Crystal, Space group, Case, Method, Remark, Result, measured
GeSi3O8, C2, -, SevenNet-l3i5 (machine-learned potential), -, cell volume per atom 15.4 Å^3/atom, -
wurtzite AlN, P63mc, -1% uniaxial strain along [0001], GW (G₀W₀@LDA), -, calculated lowest direct band-gap energy E_dir 5.689 eV, "unstrained AlN (2H, P63mc): band gap 6.2 eV (300 K)"
MoVS2Se2, "P3m1, trigonal", biaxially strained by -1.2% in the (0001) plane, DFT-LDA, -, largest local spin magnetic moment μ_spin 0.601 Bohr magnetons, -
LiBiHf2O6, "R3, rhombohedral", -, GGA-PBEsol, -, cell volume per atom 12.8 Å^3/atom, -
B2AsSb, P-4m2, -2% biaxial strain in the (001) plane, HSE, -, calculated band gap E_g 1.26 eV, -
Sr5V5Si6, Cm, -, r²SCAN, doubtful: it includes the strain energy of another functional's geometry, formation enthalpy -0.10 eV/atom, -
C15 MgZn2, Fd-3m, -, PET-OMAD-S (machine-learned potential), -, cell volume per atom 15.9 Å^3/atom, MgZn2 (P63/mmc): volume 16.23 Å³/atom (diffraction)
boron nitride (BN), "P-6m2, hexagonal", biaxially strained by +1% in the (0001) plane, rev-vdW-DF2, doubtful, harmonic average of the effective mass of holes over crystal directions 0.932 m_e, -